Calculated properties

HSE06 predicts that Ag<sub>2</sub>CdGeSe<sub>3</sub>Te [Cm, No. 8] (-1% uniaxial strain along [100]) has an average volume per atom of 27.9 Å3/atom. SG4 predicts that CsHgNO<sub>3</sub>Cl<sub>2</sub> [P6<sub>3</sub>/mmc, No. 194] (remark: doubtful: it relaxed to a cell whose proportions differ from the given one's by over 8%) has an average volume per atom of 23.3 Å3/atom. SevenNet-0+D3(BJ) (machine-learned potential) predicts that ordered Cd<sub>0.375</sub>Zn<sub>0.625</sub>S<sub>0.75</sub>Te<sub>0.25</sub> [P3m1, No. 156] (-0.8% biaxial strain in the (0001) plane) has an average volume per atom of 23.4 Å3/atom. CHGNet 0.3.0 (machine-learned potential) predicts that Ga<sub>2</sub>AlP<sub>3</sub> [Cm, No. 8] (at 2 GPa) has an average volume per atom of 20.3 Å3/atom. r²SCAN+SOC gives MoFeIr<sub>2</sub> [P4/mmm, No. 123] (-2.4% uniaxial strain along [001]) an average volume per atom of 13.4 Å3/atom. PET-OMat-S (machine-learned potential) gives Sr3V2Se7 [I4/mmm] an average volume per atom of 25.8 Å3/atom. r2SCAN predicts that MgPdAu6 [I4/mmm] (-2.4% biaxial strain in the (001) plane) has an average volume per atom of 16.9 Å3/atom. MACE-MPA-0 (machine-learned potential) predicts that Hf<sub>3</sub>Fe<sub>4</sub>Al [R-3m, No. 166] has an average volume per atom of 14.5 Å3/atom. r2SCAN predicts that ordered Ba<sub>0.75</sub>Ca<sub>0.25</sub>TaIr [I4mm, No. 107] (+0.8% uniaxial strain along [100]) has an average volume per atom of 26.8 Å3/atom. SevenNet-l3i5 (machine-learned potential) predicts that Au<sub>6</sub>Mn<sub>5</sub> [Immm, No. 71] has an average volume per atom of 18.2 Å3/atom. PBEsol predicts that ordered Mg<sub>0.5</sub>Cd<sub>0.5</sub>SiAs<sub>2</sub> [I-4, No. 82] has an average volume per atom of 23.6 Å3/atom. PET-OMat-S (machine-learned potential) gives TiMoAs<sub>2</sub> [Pmc2<sub>1</sub>, No. 26] an average volume per atom of 16.8 Å3/atom. rVV10 gives titanium disulfide [P4<sub>2</sub>/nmc, No. 137] an average volume per atom of 24.5 Å3/atom. As measured, TiS2 (C2/m) has a volume of 39.12 Å³/atom (diffraction). HSE06 predicts that In<sub>2</sub>HfBr<sub>2</sub>I<sub>4</sub> [C2/m, No. 12] has an average volume per atom of 40.1 Å3/atom. HSE06 gives 6H-zinc sulfide (-1% biaxial strain in the (10-10) plane) an average volume per atom of 19.7 Å3/atom. Measurements on unstrained ZnS (16-layer polytype, P63mc) find a volume of 19.78 Å³/atom (diffraction). TM predicts that MgHg<sub>5</sub>S<sub>2</sub>Te<sub>4</sub> [P3m1, No. 156] (+1.2% biaxial strain in the (0001) plane) has an average volume per atom of 31.7 Å3/atom. PET-MAD-S 1.6 (machine-learned potential) predicts that Na2Al2SeS3 [C2] has an average volume per atom of 23.4 Å3/atom. r2SCAN gives silver gallium telluride [I-42d, No. 122] (+0.5% biaxial strain in the (001) plane) an average volume per atom of 30.7 Å3/atom. In experiments on unstrained AgGaTe2 (I-42d), the volume is 29.51 Å³/atom (diffraction). r2SCAN predicts that PbSn<sub>4</sub>Se<sub>5</sub> [C2/m, No. 12] has an average volume per atom of 27.7 Å3/atom. PBEsol gives La<sub>2</sub>Cu<sub>2</sub>O<sub>5</sub> [Pbam, No. 55] (-1.6% biaxial strain in the (100) plane) an average volume per atom of 11.9 Å3/atom. Experiment gives unstrained La2Cu2O5 (Pbam) a volume of 12.53 Å³/atom (diffraction). rSCAN predicts that RuSbP [Pmn21] has an average volume per atom of 17.9 Å3/atom. r²SCAN+D3(BJ) gives TeAsI [P21/m] (-1.2% biaxial strain in the (100) plane) an average volume per atom of 32.5 Å3/atom. HSE06 gives Sc4P2Se3 [C2/m] an average volume per atom of 22.7 Å3/atom. SevenNet-0 (machine-learned potential) gives Zn<sub>5</sub>Ir<sub>6</sub>Al [Immm, No. 71] an average volume per atom of 14.0 Å3/atom. EAM (force field) predicts that PdCoPt4 [Pmmm] has an average volume per atom of 14.2 Å3/atom. PBEsol gives Sc<sub>2</sub>In<sub>2</sub>Sb<sub>3</sub>F<sub>3</sub> [C2, No. 5] (remark: doubtful: it relaxed to a cell whose proportions differ from the given one's by over 8%) an average volume per atom of 24.8 Å3/atom. GFN1-xTB (tight binding) gives W [Pm-3n] an average volume per atom of 17.7 Å3/atom. As measured, it has a volume of 16.42 Å³/atom (diffraction). MACE-MPA-0 (machine-learned potential) predicts that MnAgCuAl [F-43m, No. 216] (+1% biaxial strain in the (001) plane) has an average volume per atom of 14.9 Å3/atom. PET-OMat-S (machine-learned potential) gives tetragonal dimolybdenum boride [I4/mcm, No. 140] (+0.5% biaxial strain in the (001) plane) an average volume per atom of 12.3 Å3/atom. In experiments on unstrained Mo2B (I4/mcm), the volume is 12.15 Å³/atom (diffraction). HSE06 predicts that La<sub>2</sub>Dy<sub>2</sub>Ge<sub>2</sub>O [I4/mmm, No. 139] has an average volume per atom of 24.5 Å3/atom. r2SCAN predicts that Pb<sub>5</sub>SnS<sub>5</sub>Te [P3m1, No. 156] has an average volume per atom of 29.0 Å3/atom. r2SCAN predicts that α-nickel molybdate has an average volume per atom of 12.1 Å3/atom.